First-principles data

Formula & Symmetry & System & expt. & Functional & Remark & Result \\
\hline
Co1 Mo1 Si4 & No. 65 & - & - & r²SCAN & doubtful & formation energy -0.10 eV atom⁻¹ \\
Ba2 Cu1 O3 & No. 71 & - & - & MACE-MPA-0 (machine-learned potential) & - & V/N 17.5 Å^3/atom \\
Hg2 La1 & No. 191 & - & volume 25.83 Å³/atom (diffraction) & LDA & - & V/N 24.5 Å^3/atom \\
barium gallate & No. 9 & - & - & MACE-MPA-0 (machine-learned potential) & - & K$_0$ 72 GPa \\
fcc ruthenium & - & - & Ru (hcp, P63/mmc): density 12.3 g/cm³ (293 K) & PBEsol & - & ρ 12.56 g/cm³; mean nearest-neighbour distance 2.664 angstrom; unit-cell parameter a 3.767 angstrom; average distance from the Ru site to its 12 nearest neighbors 2.664 angstrom \\
I6 Pb1 Sn1 Tl2 & No. 123 & - & - & PET-MAD-S 1.6 (machine-learned potential) & - & minimum optical phonon frequency ω$_{min}$ at the Γ point (imaginary modes negative) -38.62 cm-1 \\
Fe6 Se5 Te1 & No. 146 & under 8 GPa pressure & - & LDA & - & net spin moment 0.00 μB/atom \\
anti-NiAs-type niobium nitride & - & -1% biaxial strain parallel to (11$\bar{2}$0) & unstrained NbN (P63/mmc): volume 10.55 Å³/atom (diffraction) & PET-OMAD-S (machine-learned potential) & - & V/N 10.3 Å^3/atom \\
Ca5 Fe17 Ge8 & No. 38 & - & - & PBE & - & unit-cell parameter a 4.054 angstrom; length of lattice vector b 26.04 angstrom; cell parameter along the c axis 9.088 angstrom \\
rubidium graphite & No. 191 & - & RbC8 (Fddd): highest zone-centre phonon 1490 cm⁻¹ (4 K, Raman) & PBE+D3 & without LO-TO splitting & highest optical phonon frequency at Γ 1349 cm-1 \\
Mg7S6Se & Imm2 & - & - & PET-OMat-S (machine-learned potential) & - & V/N 23.6 Å^3/atom \\
cadmium metastannate & No. 12 & -2% biaxial strain parallel to (010) & - & PBE & - & V/N 14.2 Å^3/atom \\